Computed values

Tersoff (force field) gives 10H-SiC (P3m1, #156) (uniaxial strain ε = +0.5% along [0001]) a cell volume per atom of 10 Å³ per atom. In experiments on unstrained SiC (P3m1), the volume is 10.34 Å³/atom (diffraction). HSE06 gives Ta2VN3 (P-62c) (remark: without LO-TO splitting) a top zone-centre optical mode of 774 1/cm. PBEsol predicts that Si₂Se₃O (C2, #5) has a hole effective mass (harmonic mean over directions) of 0.947 m0, a GH of 19.92 GPa, a Young's modulus E in the Hill approximation of 47.34 GPa, a max. Γ phonon freq. (computed cell) of 908.8 1/cm, an isotropic Poisson ratio (VRH) of 0.189 and a longitudinal sound speed in the polycrystalline material of 3.748 km/s. PBEsol predicts that Ta₆CuSn (Pm3̄, #200) has a heat of formation of 0.1 eV atom⁻¹. SevenNet-0 (machine-learned potential) predicts that trigonal BaSi2 (P-3m1) (+1.5% biaxial strain in the (10-10) plane) has a cell volume per atom of 26 Å³ per atom. Measurements on unstrained BaSi2 (P-3m1) find a volume of 25.20 Å³/atom (diffraction). PBEsol gives SrCuLaSe3 (P21/m) a cell volume per atom of 26 Å³ per atom. rVV10 gives 2H-GaS (strained +1.12% in shear between [11̄00] and [112̄0]) a calculated electronic band gap of 1.1 eV. As measured, unstrained GaS (P63/mmc) has a band gap of 2.5 eV. PBEsol gives TaW2Nb (F-43m) a DOS within ~0.2 eV of EF of 0.672 states/eV per atom, a GH of 85.34 GPa, a Young's modulus E in the Hill approximation of 230.7 GPa, an elastic modulus C11 of 403.7 GPa, an elastic modulus C12 of 187.5 GPa and an elastic modulus C44 of 72.80 GPa.